Benchmark for Ta3Se12I (P4/mnc)

Lattice constant a. Calculations give 9.385 Å with PBEsol. In the lab it is 9.47 Å (single crystal, 300 K, single-crystal X-ray diffraction) and 9.477 Å.

Lattice constant c. Calculations give 19.03 Å with PBEsol. Experiment gives 19.049 Å (single crystal, 300 K, single-crystal X-ray diffraction).